Benchmark for NbSiAs (P4/nmm)

Lattice constant a. Measurements give 3.491 Å (diffraction). Calculations give 3.475 Å with DFT-PBEsol, 3.503 Å with DFT (r2SCAN) and 3.509 Å with DFT-PBE.

Band gap. In the lab it is 0 eV (a metal, no gap). Calculations give 0.00 eV with SG4, 0.00 eV with DFT-PBE, 0.00 eV with DFT-PBEsol, 0.00 eV with hybrid DFT (HSE06), 0.00 eV with HSE03, 0.00 eV with BLYP, 0.00 eV with DFT (r2SCAN), 0.00 eV with DFT (LDA), 0.00 eV with r²SCAN+SOC, 0.00 eV with r²SCAN+rVV10, 0.00 eV with r²SCAN+D3(BJ)-ATM, 0.00 eV with PBEsol+DMFT, 0.00 eV with PBE+SOC and 0.00 eV with AM05.

Volume. Measurements give 16.04 Å³/atom (diffraction). Calculations give 16.33 Å³/atom with DFT-PBE, 16.2 Å³/atom with r²SCAN+SOC, 15.92 Å³/atom with hybrid DFT (HSE06), 15.75 Å³/atom with SG4, 17.29 Å³/atom with BLYP, 15.64 Å³/atom with DFT (LDA), 15.88 Å³/atom with PET-OMAD-S (machine-learned potential), 15.85 Å³/atom with DFT-PBEsol, 16.09 Å³/atom with r²SCAN+rVV10, 16.22 Å³/atom with rev-vdW-DF2, 16.43 Å³/atom with PET-OMat-S (machine-learned potential), 16.44 Å³/atom with MACE-MPA-0 (machine-learned potential), 16.2 Å³/atom with DFT (r2SCAN) and 15.96 Å³/atom with HSE03.

Lattice constant c. In the lab it is 7.899 Å (diffraction). Calculations give 7.919 Å with DFT (r2SCAN), 7.876 Å with DFT-PBEsol and 7.955 Å with DFT-PBE.

Superconducting temperature. Experiment gives 8.2 K. Calculations give 0 K with isotropic Eliashberg theory in PBEsol, 0 K with isotropic Eliashberg theory in r²SCAN, 0 K with DFT (r2SCAN), 0 K with anisotropic Eliashberg theory in r²SCAN and 0 K with anisotropic Eliashberg theory in PBEsol.

Resistivity at 300 K. Measurements give 410 μΩ cm (300 K). Calculations give 38.6 μΩ cm with DFT-PBEsol and 41 μΩ cm with DFT (r2SCAN).